Simulation summary

Pd2Ni3 [C2/m], no spin / PW91 (remark: doubtful: it includes the strain energy of another functional's geometry) / relative energy E_rel (FM-initialized state taken as zero): 77.44 meV per Ni atom
PtCu3 [P-6m2] / PBEsol / average volume per atom: 13 Å³ per atom
Mg2HgTe3 [No. 44] / PET-OMat-S (machine-learned potential) / average volume per atom: 35 Å³ per atom
Mn3Co6Ga2Si [No. 139], -1% biaxial strain in the (001) plane / MACE-MPA-0 (machine-learned potential) / average volume per atom: 11 Å³ per atom
Pb2SSe [No. 123], -1% uniaxial strain along [001] / PBEsol / average volume per atom: 27 Å³ per atom
ScNiP [No. 62] / LDA / near-Fermi-level density of states (DOS, window half-width ≈ 0.4 eV): 0.258 states/eV per atom
WMoSe2Te2, 2D form / PBEsol / formation energy from the elements: -0.3 eV/atom
CdZnTe2 [P-4m2] / PET-OMAD-S (machine-learned potential) / lowest zone-center optical phonon frequency (negative if imaginary): 44.25 cm^-1
InGaO3 [No. 8], +2% uniaxial strain along [010] / PBEsol / theoretical band-gap energy: 1.2 eV [observed: unstrained InGaO3 (β-Ga2O3 type, C2/m): band gap 3.3 eV (approximate)]
ScMnC2 [No. 166] / PBEsol / average volume per atom: 10 Å³ per atom
fluorite TiO2 [Fm-3m] / PBEsol (remark: doubtful: it includes the strain energy of another functional's geometry) / formation energy from the elements: -2.9 eV/atom [observed: TiO2 (phase not stated): formation enthalpy -944.7 kJ/mol, or -3.264 eV/atom (298 K)]
Pb3SnZr2O9 [No. 65] / r2SCAN (remark: doubtful) / electron effective mass m*: 0.33 m_0
In2SeS [P-6m2], +1.5% biaxial strain in the (0001) plane / PBE+D3(BJ) / energy difference ΔE with respect to the unstrained lattice: 3.011 meV per atom / half-trace of the in-plane stress tensor (compression negative): 1.143 GPa
kesterite-type Ag2ZnGeS4 / PBE+D3(BJ) / formation energy from the elements: -0.5 eV/atom [observed: Ag2ZnGeS4 (phase not stated): formation enthalpy -449.2 kJ/mol (298 K)]
In4Te2SeS [No. 8] / PET-OMAD-S+D3(BJ) (machine-learned potential) / isotropic shear modulus μ (Hill approximation): 15.29 GPa / modulus of elasticity (Hill average): 39.55 GPa / polycrystalline Poisson's ratio ν (Hill average): 0.293
Th2SbN2 [No. 139], -3% biaxial strain in the (001) plane, other dimensions held / CHGNet 0.3.0 (machine-learned potential) / energy difference ΔE with respect to the unstrained lattice: 22.13 meV per atom / half-trace of the in-plane stress tensor (compression negative): -5.527 GPa
SnO2 [P63mc] / CHGNet 0.3.0+D3(BJ) (machine-learned potential) / average volume per atom: 13 Å³ per atom [observed: SnO2 (P42/mnm): volume 11.91 Å³/atom (diffraction)]
L21 Fe2CoGa / WC / net magnetic moment μ: 1.5 μ_B/atom [observed: saturation moment per atom 1.27 μB (L2_1)]
NaCuTiN2 [No. 115] / PBEsol (remark: without LO-TO splitting) / highest optical phonon frequency at Γ: 545 cm^-1
NaMoN3 [Pm-3m] / PET-MAD-S 1.6 (machine-learned potential) / B_0: 155 GPa
Al3P2As [No. 156] / PBEsol+D3(BJ) / formation energy from the elements: -0.5 eV/atom
SiGe [No. 166], +1.5% uniaxial strain along [0001] / GFN1-xTB (tight binding) / average volume per atom: 23 Å³ per atom
BiVS4 [No. 10], +3% biaxial strain in the (100) plane, other dimensions held / PBE+D3(BJ) / near-Fermi-level density of states (DOS, window half-width ≈ 0.2 eV): 0.401 states/eV per atom / spin polarization P close to the Fermi level: 48.18 % / energy difference ΔE with respect to the unstrained lattice: 16.89 meV per atom / half-trace of the in-plane stress tensor (compression negative): 4.364 GPa
B2 MnRh / PBE / average volume per atom: 14 Å³ per atom [observed: volume 14.10 Å³/atom (diffraction)]
Ba2FeTeO6 [P4/mmm], P4/mmm order with 67% unlike pairs / BLYP+U / near-Fermi-level density of states (DOS, window half-width ≈ 0.4 eV): 0.083 states/eV per atom / spin polarization P close to the Fermi level: 6.71 % / maximum local spin moment: 4.101 μ_B
TiGe [No. 216] / PBEsol / average volume per atom: 24 Å³ per atom
dhcp aluminum, +2.25% shear strain between [1-100] and [11-20] / PET-MAD-S 1.6 (machine-learned potential) / lowest zone-center optical phonon frequency (negative if imaginary): 80.15 cm^-1
GeS (germanium monosulfide), 2D form, -2.4% biaxial strain in its plane / r2SCAN / valence band maximum below the vacuum level: 5.3 eV
SrC2 [C2/c], on the lattice of CaC2 / RPBE (remark: without LO-TO splitting) / highest optical phonon frequency at Γ: 1896 cm^-1 [observed: unstrained SrC2 (I4/mmm): highest zone-centre phonon 1850 cm⁻¹ (powder)]
InAlAsSb [No. 160], -1.5% uniaxial strain along [0001] / PBE+D3(BJ) / energy difference ΔE with respect to the unstrained lattice: 1.860 meV per atom / σ (uniaxial, tension positive): -1.359 GPa
Sr2Ca2Fe9O17 [C2] / PBE+U / a-axis lattice constant: 10.68 Å / b: 6.141 Å / unit-cell parameter c: 11.65 Å / conventional unit cell angle β: 98.60 °
MgI2O6 [No. 143], -0.8% biaxial strain in the (0001) plane / HSE06@PBE / theoretical minimum direct energy gap: 4.785 eV